DFT results

| crystal | symmetry | system | experimental value | theory | mean atomic volume [A^3/atom] |
|---|---|---|---|---|---|
| Sc2SiTe | R-3m | (10-10) biaxial strain, ε = +2% | - | r2SCAN | 23.7 |
| Br3F | Cmc2_1 | pressure: 2 GPa | - | LDA | 22.0 |
| Si2STeSe2 | Cm | - | - | HSE06+D3(BJ) | 27.5 |
| Zr4CN3 | R-3m | pressure: 6 GPa | - | PBEsol | 11.8 |
| indium gallium aluminum phosphide (In2GaAlP4) | Pmm2 | - | - | PBEsol | 22.7 |
| Cr-Ni-Ag compound CrNi2Ag | P4/mmm | pressure: 2.5 GPa | - | r2SCAN | 12.1 |
| Cr3Si-type PtNb3 | - | - | volume 17.13 Å³/atom (diffraction) | LDA | 16.8 |
| Nb2Cr3Mo | R-3m | -1% biaxial strain in the (0001) plane | - | PET-OMat-S (machine-learned potential) | 14.7 |
| Hf-Au compound HfAu2 | I4/mmm | - | - | BEEF-vdW | 19.0 |
| cesium silver telluride (Cs3AgTe) | P6_3/m | uniaxial [0001] strain of -1% | - | PBEsol | 46.1 |
| indium gallium aluminum nitride (In4GaAlN6) | P3m1 | - | - | GFN1-xTB (tight binding) | 15.7 |
| Ni4Au | C2/m | - | - | r2SCAN | 12.3 |
| Ta-Os-Rh compound TaOsRh2 | P4/mmm | - | - | MACE-MPA-0 (machine-learned potential) | 15.0 |
| Rb2AsOF5 | I4mm | (110) biaxial strain, ε = +0.5% | - | r2SCAN | 17.5 |
| Ba-Mg-Hg-Al compound BaMgHg2Al2 | P-3m1 | - | - | r²SCAN+SOC | 24.7 |
| Mg2Ba2Te3Se | Pm | - | - | r2SCAN | 32.5 |
| Nb-Ag compound Nb8Ag | I4/mmm | (001) biaxial strain, ε = +1% | - | PET-OMat-S (machine-learned potential) | 18.5 |
| AuGePSe | R3m | - | - | HSE12s | 22.7 |
| Mn-Cu-In compound MnCu4In | F-43m | uniaxial [110] strain of +2% | - | PET-OMat-S (machine-learned potential) | 14.2 |
| W2NbCN2 | Cm | - | - | SevenNet-0 (machine-learned potential) | 10.7 |
| Ta-In compound Ta3In | Cmmm | - | - | PBEsol | 18.5 |
| Mg3RhAg2 | P4/mmm | - | - | AM05 | 16.7 |
| Ta-W-Mo-Cu compound Ta4WMoCu2 | Amm2 | - | - | r2SCAN | 15.9 |
| ZrGeO4 | I41/a | +1.5% biaxial strain in the (001) plane | unstrained ZrGeO4 (I41/a): volume 10.41 Å³/atom (diffraction) | rigid-ion Morse (force field) | 10.7 |
| Nb3B4 | Immm | -1.6% biaxial strain in the (100) plane | unstrained Nb3B4 (Immm): volume 10.97 Å³/atom (diffraction) | r²SCAN+SOC | 10.2 |
| Ruddlesden–Popper Sr3Ti2O7 | I4/mmm | - | volume 12.92 Å³/atom (diffraction) | rigid-ion Morse (force field) | 13.1 |
| In4NP3 | P3m1 | - | - | vdW-DF3-opt2 | 23.3 |
| Ta-Ni compound TaNi | P4/nmm | - | - | HSE12s | 14.2 |
| Zn3PI3 | Pm | - | - | PET-OMAD-S (machine-learned potential) | 28.8 |
| ZnSrC2O6 | R-3 | (10-10) biaxial strain, ε = +1.5% | - | HSE06 | 11.9 |
| scandium aluminum telluride (ScAlTe3) | P2_1/m | - | - | HSE06 | 33.2 |
| cesium niobium oxide (CsNbO3) | P4mm | - | CsNbO3 (P21/c): volume 18.67 Å³/atom (diffraction) | PET-OMat-S (machine-learned potential) | 18.9 |